Simulation summary

At the WC level, manganese telluride (space group P6_3/mmc, No. 194) shows a DOS near EF (about ±0.2 eV) of 0.364 states/eV per atom, an average electron speed at the Fermi level of 3.104 10⁵ m/s and a largest on-site spin moment of 3.813 μB. Experiment gives it an ordered moment of 5 μB (NiAs type, for Mn). At the LDA level, V3Cr2 (space group R-3m) shows a DOS near EF (about ±0.2 eV) of 0.876 states/eV per atom. At the PBEsol level, HfFe4Zr (space group F-43m) (+2% uniaxial strain along [001], other dimensions held) shows a DOS near EF (about ±0.2 eV) of 0.820 states/eV per atom, a spin polarisation of the electronic states near the Fermi level of -13.14 %, a largest on-site spin moment of 1.755 μB, a magnetocrystalline anisotropy energy (positive for an easy axis) of 0.007 meV/atom, a volumetric magnetocrystalline anisotropy Kmc (positive for easy axis, negative for easy plane) of 0.079 MJ/m³ and an orbital contribution to the magnetic moment of the most magnetic element of 0.048 μB. According to r2SCAN, MgScIn6 (space group P4/mmm, No. 123) has a DOS near EF (about ±0.2 eV) of 0.544 states/eV per atom. At the r2SCAN level, Nb4Co (space group Ibam) (on the lattice of Zr4Co) shows a DOS near EF (about ±0.2 eV) of 1.335 states/eV per atom. At the OFR2 level, Fe4RhGa5 (space group P4/mmm) shows a DOS near EF (about ±0.2 eV) of 0.867 states/eV per atom, a spin polarisation of the electronic states near the Fermi level of -65.71 % and a largest on-site spin moment of 0.980 μB. According to optPBE-vdW, Fe2Pt3Cu2 (space group C2/m, No. 12) has a DOS near EF (about ±0.2 eV) of 0.680 states/eV per atom, a spin polarisation of the electronic states near the Fermi level of -40.81 % and a largest on-site spin moment of 2.754 μB. At the r2SCAN level, Fe2Co3PtNi2 (space group Cmmm, No. 65) shows a DOS near EF (about ±0.2 eV) of 0.566 states/eV per atom, a spin polarisation of the electronic states near the Fermi level of -49.51 %, a largest on-site spin moment of 3.120 μB and an orbital contribution to the magnetic moment of the most magnetic element of 0.059 μB. According to optPBE-vdW, Hf2VSe4Te2 (space group P3m1, No. 156) (in the unit cell of Mo2VSe4Te2) has a DOS near EF (about ±0.2 eV) of 0.459 states/eV per atom, a spin polarisation of the electronic states near the Fermi level of -1.81 % and a largest on-site spin moment of 0.819 μB. At the HSE06 level, ScHfAs (space group P4/nmm, No. 129) shows a DOS near EF (about ±0.2 eV) of 0.556 states/eV per atom. At the WC level, L12 Fe3Ga (uniaxial [111] strain of -1.5%) shows a DOS near EF (about ±0.2 eV) of 0.612 states/eV per atom, an average electron speed at the Fermi level of 2.824 10⁵ m/s, a spin polarisation of the electronic states near the Fermi level of 4.76 % and a largest on-site spin moment of 2.203 μB. Experimentally, unstrained Fe3Ga (Fm-3m) has an ordered moment of 2.18 μB (for Fe, 298 K, site D). At the r2SCAN level, Y5PAs4 (space group Immm, No. 71) ((001)-plane biaxial strain: +2.4%) shows a DOS near EF (about ±0.2 eV) of 0.070 states/eV per atom, an E_strain of 14.62 meV/atom and a direction-averaged in-plane stress σip (positive for tension) of 3.912 GPa. At the r2SCAN+SOC level, La2AlSi2 (space group Immm) shows a DOS near EF (about ±0.2 eV) of 0.653 states/eV per atom. According to PBEsol, rutile copper(II) fluoride (space group P4_2/mnm, No. 136) (remark: not the ground state) has a DOS near EF (about ±0.2 eV) of 0.861 states/eV per atom and a largest on-site spin moment of 0.552 μB. Measurements on CuF2 (P21/c) find an ordered moment of 0.75 μB (for Cu, at 1.9 K, by neutron diffraction, on a powder). At the BLYP level, Zr4TiN5 (space group C2/m, No. 12) (in the unit cell of Zr4TiO5) shows a DOS near EF (about ±0.2 eV) of 0.404 states/eV per atom. According to PBEsol, Ti2InGe (space group P4/mmm) has a DOS near EF (about ±0.2 eV) of 0.519 states/eV per atom and an average electron speed at the Fermi level of 3.857 10⁵ m/s.